Simulation summary

| formula | symmetry | case | measured | method | remark | result |
|---|---|---|---|---|---|---|
| Sr3Ga3TaSi2O14 | P321 | - | - | DFT (PBE) | of the electrons alone, at long wavelengths | index of refraction (n) 1.85; Δn 0.0684 |
| Y2C electride | - | - | a = 3.616, c = 17.965 Å | revPBE | - | cell parameter a 3.632 Å; c 18.517 Å |
| N1 Nb1 | Fm-3m, no. 225 | - | N1 Nb1 (phase not stated): formation enthalpy = -59 kcal/mol (298 K) | HSEsol | - | E_f -1.18 eV per atom |
| CsCl-type CsAu | - | - | a = 4.262 Å (diffraction) | DFT (PBE) | - | cell parameter a 4.372 Å |
| CsDyZnTe3 | Cmcm | on the r2SCAN+rVV10 structure | band gap = 2.12 eV (orthorhombic, approximate) | mTASK | 4f levels left out | calculated minimum direct band gap 2.62 eV |
| Ba3 Ni1 O9 Ta2 | P-3m1, no. 164 | - | - | r2SCAN+D3 | - | calculated band-gap energy 3.17 eV |
| cubic perovskite RbCoF3 | - | - | - | revPBE+D3 | - | E_f -2.13 eV per atom |
| Bi2 Ca1 | Cmcm, no. 63 | - | - | PBE0 | - | E_f -0.59 eV per atom |
| CeCu2Si2 | I4/mmm | - | volume = 16.59 Å³/atom (198 K, diffraction) | PBEsol, at 300 K with vibrations, on the crystal relaxed again in that | - | cell volume per atom 16.0 Å3/atom |
| altaite (PbTe) | - | - | refractive index = 5.7 (rock salt, 300 K) | PBE+D3 | of the electrons alone, at long wavelengths | index of refraction (n) 5.32; Δn 0.000 |
| Nowotny–Juza LiCdP | - | - | - | r2SCAN0 | - | E_f -0.61 eV per atom |
| B1 H4 Na1 | P42/nmc, no. 137 | - | - | HSE06+D3 | - | cell volume per atom 8.4 Å3/atom |
| AuCu3-type YPd3 | - | - | - | r2SCAN0 | - | net magnetization 0.00 μB per atom |
| Br2 Co1 | P-3m1, no. 164 | - | formation enthalpy = -0.7452 eV/atom (hexagonal, 298 K) | optB86b-vdW | - | E_f -0.28 eV per atom |
| alpha-AlO(OH) | - | - | - | rev-vdW-DF2 | - | elastic stiffness c33 261 GPa; elastic stiffness c44 93.4 GPa; elastic stiffness c66 125 GPa |
| Cs2 Mg1 Se8 Sn3 | P212121, no. 19 | - | - | DFT (r2SCAN) | - | cohesive energy (Ec) 3.26 eV per atom |
| zinc-blende ZnS | F-43m, no. 216 | - | longitudinal speed of sound = 5.51 km/s (β), transverse speed of sound = 2.78 km/s (from the shear modulus and density), Debye temperature = 315 K (cubic, 300 K) | rev-vdW-DF2 | - | longitudinal sound speed 5.35 km s⁻¹; shear wave velocity 2.84 km s⁻¹; characteristic Debye temperature Θ 345 K |
| As2 Cu1 O4 | P42/mbc, no. 135 | - | - | PBE0, Reuss's bound, as under hydrostatic pressure | - | bulk modulus B 17 GPa |
| demicheleite-(Br) (BiSBr) | Pnma | - | formation enthalpy = -168.2 kJ/mol (powder, 298 K, decomposition pressure measurements) | DFT (r2SCAN) | - | E_f -0.64 eV per atom |
| eulytine-type Bi4Ge3O12 | - | - | C11 = 115.8 GPa (single crystal, 298 K), C12 = 27 GPa (single crystal, 298 K) | BEEF-vdW | - | isotropic modulus of rigidity 39.0 GPa; effective isotropic Young modulus Y 90.9 GPa; effective isotropic Poisson ratio 0.166; elastic stiffness c11 99.4 GPa; elastic stiffness c12 18.3 GPa; elastic stiffness c13 18.3 GPa |
| Cl4 Zr1 | P2/c, no. 13 | - | a = 6.361, b = 7.407, c = 6.256 Å (X-ray diffraction, on the paper's own axes) | revPBE+D3 | - | cell parameter a 6.281 Å; unit-cell edge length b 7.368 Å; c 6.189 Å; lattice angle β 108.68 deg |
| Ti2SnC MAX phase | P63/mmc, no. 194 | - | shear modulus = 83.9 GPa, Young's modulus = 207.4 GPa, Poisson's ratio = 0.24 | B3LYP | - | isotropic modulus of rigidity 89.7 GPa; effective isotropic Young modulus Y 219 GPa; effective isotropic Poisson ratio 0.221; elastic stiffness c11 264 GPa; elastic stiffness c12 86.0 GPa; elastic stiffness c13 55.8 GPa |
| ThO2 | Fm-3m | - | shear modulus = 94.2 GPa (thorianite, fluorite type), Young's modulus = 240 GPa (cubic), Poisson's ratio = 0.28 (303 K, density 9700 kg/m3), C11 = 367 GPa (cubic, single crystal, 298 K), C12 = 106 GPa (cubic, single crystal, 298 K) | HSE06+D3 | - | isotropic modulus of rigidity 103 GPa; effective isotropic Young modulus Y 266 GPa; effective isotropic Poisson ratio 0.292; elastic stiffness c11 395 GPa; elastic stiffness c12 123 GPa; elastic stiffness c13 123 GPa |
| CuSe3Br | Pmna | - | - | r2SCAN0 | - | E_f -0.27 eV per atom |